Calculated properties

hexagonal Na₂CuNbO₄ (space group P-6m2)
functional: PBEsol
DOS near EF (about ±0.2 eV): 0.212 states/eV per atom

trigonal HfMo₂ReS₈ (space group P3m1), -4.5% [0001] uniaxial strain
functional: PBE+D3(BJ)
DOS near EF (about ±0.4 eV): 0.276 states/eV per atom
spin polarization near the Fermi level: 10.36 %
maximum site-projected spin moment: 0.307 μB
elastic strain energy: 10.65 meV per atom
uniaxial normal stress (compression negative): -4.294 GPa

monoclinic NaFeO₂ (space group C2/m)
functional: PET-OMat-S (machine-learned potential)
remark: doubtful
atomic volume: 11.0 A^3/atom
expt.: NaFeO2 (Pna21): volume 13.60 Å³/atom (diffraction)

tetragonal Zr₂N (space group P4₂/mnm), [001] axis strained by +3.6%, remaining dimensions unchanged
functional: PBEsol
DOS near EF (about ±0.2 eV): 0.529 states/eV per atom
elastic strain energy: 22.06 meV per atom
uniaxial normal stress (compression negative): 12.16 GPa

trigonal ordered Sn₀.₂₅Ge₀.₇₅C (space group P3m1)
functional: GFN1-xTB (tight binding)
calculated Eg: 2.62 eV

orthorhombic In₂GaSb₂Bi (space group Imm2)
functional: PBE
calculated Eg: 0.00 eV

monoclinic W₃Ru₂Si₁₀ (space group C2/m)
functional: r²SCAN
average of the 10 shortest interatomic distances from the Ru site: 2.587 Å

orthorhombic Li₄Cr₃Ni₃O₁₂ (space group F222)
functional: r²SCAN
calculated gap between occupied and unoccupied bands at the sampled k-points (may overestimate the band gap, reported as 0 below 0.1 eV): 0.00 eV

wurtzite AlAs (space group P63mc)
functional: GW (G0W0 from PBE)
calculated minimum direct energy gap: 2.614 eV
expt.: AlAs (F-43m): smallest direct gap 3.0 eV (approximate)

tetragonal YCoAgB₂ (space group I-4m2)
functional: PET-OMat-S (machine-learned potential)
Hill-averaged shear modulus GH: 74.94 GPa
polycrystalline Young's modulus (Hill): 192.9 GPa
elastic constant C11: 205.7 GPa
elastic constant C12: 133.0 GPa
elastic constant C13: 104.2 GPa
elastic constant C33: 266.0 GPa

trigonal BAlN₂ (space group P3m1)
functional: PBE
atomic volume: 8.3 A^3/atom

GaTe, sheet
functional: PBE
electron affinity χ: 3.85 eV